Simulation summary

CrSiTe₃ in R-3, +1.6% uniaxial deformation along [1-100]; r2SCAN+rVV10; net moment 0.6 μB/atom; vs experiment: unstrained CrSiTe3 (R-3): saturation moment per atom 0.572 μB (single crystal, 2 K, SQUID magnetometry)
In2AlPSb2 in Cm; PBEsol; lowest optical phonon at the zone centre (negative if imaginary) 45.88 cm⁻¹
RbNaMgO2 in C2/c, +1.5% biaxial strain in the (001) plane; B3LYP; calculated band gap 4.4 eV
Li₂YScI₈ in C2/m; rVV10; hole mass (harmonic mean over directions) 0.699 m_e; shear modulus (Hill average) 8.17 GPa; Young's modulus (Hill average) 21.12 GPa; highest zone-centre vibration of the computed cell 259.7 cm⁻¹; energy of mixing from LiYI4 and LiScI4 in the P2/m structure 1.791 meV/atom; Poisson's ratio (Hill average) 0.292
Ga₂Al₄P₃As₃ in P3m1; rev-vdW-DF2 (remark: doubtful: it includes the strain energy of another functional's geometry); energy of formation -0.5 eV/atom
Cd₃HgZn₂Te₆ in P3m1; PBEsol; lowest optical phonon at the zone centre (negative if imaginary) 17.26 cm⁻¹
CdSc3Ag2 in P4/mmm; PBEsol; density of states within about 0.2 eV of the Fermi level 0.887 states/eV per atom
W₂P₃ in P-6m2; GW (G0W0@PBEsol); calculated band gap 0.0 eV
ordered GaAs₀.₅Sb₀.₅ in P3m1, +2.4% uniaxial deformation along [11-20]; r2SCAN; volume 26 Å³/atom
Ca₂CdZnSe₂S₂ in C2; DSH; calculated band gap 3.5 eV
Mg2Cd4TeSSe4 in C2/m, -1.5% biaxial strain in the (001) plane; PBEsol; energy relative to the unstrained cell 3.672 meV/atom; mean in-plane stress, positive in tension -1.812 GPa
SrPb3Se4 in Cmmm; PET-OMat-S (machine-learned potential); bulk modulus 45 GPa
W in Im-3m; PBEsol; volume 16 Å³/atom; vs experiment: volume 15.85 Å³/atom (298 K, diffraction)
wakefieldite (YVO₄); PET-OMAD-S (machine-learned potential); elastic constant C44 43.16 GPa; Poisson's ratio (Hill average) 0.335; longitudinal speed of sound in a polycrystal 6.813 km/s; transverse speed of sound in a polycrystal 3.395 km/s; elastic Debye temperature 480.6 K; vs experiment: C44 48.2 GPa (zircon, 300 K, ultrasonic); YVO4 (I41/amd): Poisson's ratio 0.33 (single crystal, Nd-doped)
SrZn₂P₂ in P-3m1; PBEsol; volume 20 Å³/atom
LiInSeS in I212121; PBEsol; hole mass (harmonic mean over directions) 0.600 m_e; shear modulus (Hill average) 14.95 GPa; Young's modulus (Hill average) 39.44 GPa; Poisson's ratio (Hill average) 0.319; longitudinal speed of sound in a polycrystal 3.739 km/s